## TaZrV2N4 (#25)
r²SCAN+SOC results
volume: 10 Å³ per atom

## CaFe2SiP (I4mm)
r²SCAN-L results
volume: 15 Å³ per atom

## Y2Ga2AlBAs6 (C2)
hybrid DFT (HSE06) results
volume: 24 Å³ per atom

## MgPb2S2Se (#71)
r²SCAN+rVV10 results
volume: 24 Å³ per atom

## α-lithium oxide, uniaxially strained by +1.6% along [110]
PBEsol+D3 results
volume: 8 Å³ per atom
observed: unstrained Li2O (Fm-3m): volume = 8.23 Å³/atom (diffraction)

## RbAuO2 (#63)
SevenNet-l3i5 (machine-learned potential) results
volume: 23 Å³ per atom
observed: volume = 20.89 Å³/atom (diffraction)

## Ca2AsPS6 (R3), +1% biaxial strain in the (0001) plane
HSE06+D3 results
volume: 25 Å³ per atom

## NbW4Mo (#12), at a pressure of 4 GPa
hybrid DFT (HSE06) results
volume: 16 Å³ per atom

## 1T-tantalum disulfide (#164)
DFT (LDA) results
volume: 18 Å³ per atom
observed: TaS2 (Fmm2): volume = 35.06 Å³/atom (diffraction)

## KSbTe2 (#99)
hybrid DFT (HSE06) results
volume: 40 Å³ per atom

## NaIr2 (Fd-3m)
hybrid DFT (HSE06) results
volume: 17 Å³ per atom

## Sr2Ru4Ge2AsP (#38), +1% biaxial strain parallel to (100)
DFT (r2SCAN) results
volume: 19 Å³ per atom

## PdTe2 (P-3m1), -2.25% uniaxial strain along [0001]
PET-OMat-S (machine-learned potential) results
volume: 25 Å³ per atom
observed: unstrained PdTe2 (P-3m1): volume = 23.90 Å³/atom (113 K, diffraction)

## Li2AgCl3 (#71)
DFT (r2SCAN) results
volume: 19 Å³ per atom

## MgCoB (#129)
DFT (PBEsol) results
volume: 11 Å³ per atom

## Ti2MoAl3 (#65)
N12 results
volume: 15 Å³ per atom

## BaAuSn (Imm2)
DFT (PBEsol) results
remark: doubtful: two programs disagree under PBEsol
volume: 28 Å³ per atom

## RbY2TlSe4 (#187)
DFT (r2SCAN) results
volume: 30 Å³ per atom

## BaRhAsO6 (#149)
optPBE-vdW results
volume: 15 Å³ per atom

## W3B2 (#127)
DFT (LDA) results
volume: 11 Å³ per atom

## Mg2ZnBe3As3H3 (#146)
PET-OMat-S (machine-learned potential) results
volume: 13 Å³ per atom

## SrRhSb (#194)
PET-OMAD-S (machine-learned potential) results
volume: 26 Å³ per atom

## CdHg3STe3 (#38), -0.8% biaxial strain parallel to (001)
DFT (PBEsol) results
volume: 32 Å³ per atom

## TiIr7 (Fm-3m), +1% biaxial strain in the (001) plane
hybrid DFT (HSE06) results
volume: 14 Å³ per atom

## LiMg3La2Pd4 (C222)
DFT (PBEsol) results
volume: 20 Å³ per atom

## PdSiS3 (C2/m)
rVV10 results
volume: 21 Å³ per atom

## AuAgCl6 (#148), -1.5% biaxial strain parallel to (0001)
CHGNet 0.3.0 (machine-learned potential) results
volume: 24 Å³ per atom

## Zr2InC (#166)
MACE-MPA-0 (machine-learned potential) results
volume: 18 Å³ per atom

## Na2BeGeSe2S2 (C2)
PET-MAD-S 1.6 (machine-learned potential) results
volume: 22 Å³ per atom

## RbKNaP (P63mc)
MS-PBEl results
volume: 34 Å³ per atom

## YHf2N3 (#139)
MS0 results
volume: 12 Å³ per atom

## Zr2NiPb (P21/m)
r²SCAN+rVV10 results
volume: 20 Å³ per atom